First-principles data

Q: What does MACE-MPA-0 (machine-learned potential) give for SrCaSn2O6 (space group P4/mmm)?
A: The V/N is 13.7 Å³ per atom.

In experiments on unstrained Fe2O3 (R-3c), the volume is 10.06 Å³/atom (diffraction).
Task: estimate the MACE-MPA-0 (machine-learned potential) result for Fe2O3 (space group R-3c) (-1% uniaxial strain along [0001]).
Answer: V/N 10.9 Å³ per atom

Task: estimate the DFT (PBEsol) result for ZrTaWC3 (space group P3m1).
Answer: V/N 11.2 Å³ per atom

When GaP (F-43m) is measured, the volume is 20.24 Å³/atom (diffraction).
Task: estimate the DFT (PBE) result for wurtzite gallium monophosphide (space group P63mc, hexagonal).
Answer: V/N 20.8 Å³ per atom

Q: What does DFT (PBEsol) give for GeSi5 (space group P3m1, trigonal)?
A: The V/N is 20.6 Å³ per atom.

Task: estimate the MACE-MPA-0 (machine-learned potential) result for AlScAs2 (space group I41/amd, tetragonal).
Answer: V/N 19.8 Å³ per atom

Task: estimate the EAM (force field) result for Cu2Pt (space group P-3m1, trigonal).
Answer: V/N 12.4 Å³ per atom

Task: estimate the DFT (PBEsol) result for Zn3MgO4 (space group P3m1, trigonal).
Answer: V/N 11.9 Å³ per atom

Q: What does BLYP give for Zn2Hg2S3Se (space group P3m1, trigonal)?
A: The V/N is 25.9 Å³ per atom.

In the lab, ZnS (P63mc) shows a volume of 19.81 Å³/atom (diffraction).
Task: estimate the DFT (PBE) result for wurtzite ZnS (space group P63mc).
Answer: V/N 20.2 Å³ per atom

Task: estimate the DFT (PBE) result for Ti3P2S3 (space group P-62m, hexagonal) ((0001) plane strained biaxially by -1%).
Answer: V/N 16.7 Å³ per atom

Task: estimate the DFT (PBE) result for Pd2Ge (space group Pnma, orthorhombic).
Answer: V/N 15.6 Å³ per atom

Q: What does DFT (r2SCAN) give for Ir2W3Ti3 (space group Pmm2, orthorhombic)?
A: The V/N is 15.5 Å³ per atom.

Q: What does MACE-MPA-0 (machine-learned potential) give for V8CN (space group P4/mmm) (at 3 GPa)?
A: The V/N is 12.3 Å³ per atom.

Task: estimate the MACE-MPA-0 (machine-learned potential) result for Co10LaNd (space group Pmmm, orthorhombic) ((100) plane strained biaxially by -0.5%).
Answer: V/N 14.4 Å³ per atom

As measured, HgSe (F-43m) has a volume of 28.15 Å³/atom (diffraction).
Task: estimate the DFT (PBEsol) result for wurtzite mercury(II) selenide.
Answer: V/N 29.1 Å³ per atom